{"compound": "tetragonal RbAlF₄", "space_group": "P4/mmm", "method": "DFT-r2SCAN", "net moment [μB/atom]": 0.00}
{"compound": "orthorhombic CdSO₄", "space_group": "Cmcm", "method": "DFT-r2SCAN", "energy of formation [eV/atom]": -1.53, "measured": "CdSO4 (orthorhombic, Pmn21): formation enthalpy = -933 kJ/mol (298 K)"}
{"compound": "monoclinic Os₂SbAsTe₂", "space_group": "P2₁", "method": "DFT-r2SCAN", "bulk modulus [GPa]": 136}
{"compound": "CeB2C2", "space_group": "P4/mbm", "method": "DFT-PBE", "density [g/cm³]": 5.66, "energy above competing phases [meV/atom]": -6, "cohesive energy [eV/atom]": 6.95, "states at Fermi level [per eV per atom]": 0.98}
{"compound": "monoclinic Na₂RuRh₃B₄", "space_group": "C2", "method": "DFT-r2SCAN", "net moment [μB/atom]": 0.00}
{"compound": "cubic Li₂WO₄", "space_group": "Fd-3m", "method": "r2SCANh", "volume [Å³/atom]": 10.7, "measured": "Li2WO4 (C2/c): volume = 10.36 Å³/atom (diffraction)"}
{"compound": "KNaCoO3", "space_group": "Cc", "method": "r2SCAN+rVV10", "energy of formation [eV/atom]": -1.47}
{"compound": "triclinic C₄H₂S₄", "space_group": "P1", "method": "HSE06+D3", "theoretical least direct gap [eV]": 1.29, "density [g/cm³]": 1.87}